First-principles data

PET-OMAD-S+D3(BJ) (machine-learned potential) gives Cd5Se2Te3 (R3m) a ΔE_f of -0.34 eV/atom.
PET-OMat-S (machine-learned potential) gives Mg3BN3 (P63/mmc) a ΔE_f of -0.92 eV/atom.
r²SCAN gives TiRu₃ (Pm3̄m, #221) a ΔE_f of -0.21 eV/atom.
vdW-DF3-opt2 gives Na₄H₄TeS₃ (P1, #1) (remark: doubtful: it includes the strain energy of another functional's geometry) a ΔE_f of -0.54 eV/atom.
WC gives ordered Mg₀.₅Cd₀.₂₅Hg₀.₂₅Te (P3m1, #156) a ΔE_f of -0.54 eV/atom.
MACE-MPA-0 (machine-learned potential) gives CaB2HfO6 (R-3c) a ΔE_f of -3.14 eV/atom.
r²SCAN predicts that BaPdCuGa (R3m, #160) has a ΔE_f of -0.48 eV/atom.
PET-MAD-S 1.6 (machine-learned potential) gives Zr₃TaV₄Ge₄ (I4mm, #107) a ΔE_f of -0.66 eV/atom.
r²SCAN predicts that Pb₃Cd₂S₅ (R3̄m, #166) has a ΔE_f of -0.70 eV/atom.
DFT-LDA gives LaCaSi₄ (P6/mmm, #191) a ΔE_f of -0.55 eV/atom.
r2SCAN+rVV10 predicts that Ca₆SSe₃Te₂ (C2/m, #12) (remark: doubtful: it includes the strain energy of another functional's geometry) has a ΔE_f of -2.20 eV/atom.
DFT-LDA predicts that ordered CsLaZn₀.₅Cd₀.₅S₃ (Amm2, #38) (remark: doubtful: it includes the strain energy of another functional's geometry) has a ΔE_f of -1.58 eV/atom.
GGA-PBEsol gives Cu3Sn2Pb (R32) a ΔE_f of 0.02 eV/atom.
RPA@r2SCAN predicts that rocksalt InSe has a ΔE_f of -0.51 eV/atom. Experimentally, InSe (R3m) has a formation enthalpy of -118 kJ/mol (at 298 K).
MACE-MPA-0 (machine-learned potential) gives BaSrPtGe (R3m, #160) a ΔE_f of -0.69 eV/atom.
PET-OMat-S (machine-learned potential) gives Pb₃Cd₂S₂Se₃ (R3m, #160) a ΔE_f of -0.52 eV/atom.
MACE-MPA-0 (machine-learned potential) predicts that MgLaPd₂Ga (I4̄m2, #119) has a ΔE_f of -0.74 eV/atom.
HSE gives ordered TiIn₀.₅Al₀.₅ (I4̄m2, #119) (remark: doubtful: it includes the strain energy of another functional's geometry) a ΔE_f of -0.26 eV/atom.
SevenNet-0+D3(BJ) (machine-learned potential) gives TlRbHgTe (F4̄3m, #216) a ΔE_f of -0.46 eV/atom.
PET-OMat-S (machine-learned potential) predicts that ordered TlCu₃Se₀.₅S₁.₅ (Cm, #8) has a ΔE_f of -0.22 eV/atom.
AM05 gives MgCo₅ (P6̄2m, #189) a ΔE_f of 0.15 eV/atom.
r²SCAN predicts that BaAuInGa₂ (Imm2, #44) has a ΔE_f of -0.58 eV/atom.
r2SCAN+D3(BJ) predicts that SrSiAs2 (I-42d) has a ΔE_f of -0.77 eV/atom.
rVV10 predicts that InBrCl2 (P1) has a ΔE_f of -1.22 eV/atom.